DFT results

compound & space group & theory & result & expt. \\
\hline
BAlPSb & P3m1 & MACE-MPA-0 (machine-learned potential) & elastic tensor component C44 30.72 GPa; isotropic Poisson ratio (VRH) 0.295; HV (empirical estimate) 6.197 GPa; polycrystalline longitudinal sound velocity 6.002 km/s; aggregate shear-wave velocity VS 3.237 km/s; ΘD (elastic) 395.0 K & - \\
NbAs & I41md & LDA & elastic tensor component C44 76.24 GPa; isotropic Poisson ratio (VRH) 0.292; polycrystalline longitudinal sound velocity 6.101 km/s; aggregate shear-wave velocity VS 3.309 km/s; ΘD (elastic) 426.9 K & Debye temperature 450 K (Weyl semimetal phase, single crystal, calorimetric, thermal relaxation calorimetry) \\
CuScSn2O6 & R3 & rigid-ion Morse (force field) & elastic tensor component C44 72.52 GPa; isotropic Poisson ratio (VRH) 0.261; polycrystalline longitudinal sound velocity 6.320 km/s; aggregate shear-wave velocity VS 3.592 km/s; ΘD (elastic) 525.6 K & - \\
Ag6Al5GaO12 & P-31m & MACE-MPA-0 (machine-learned potential) & elastic tensor component C44 30.89 GPa & - \\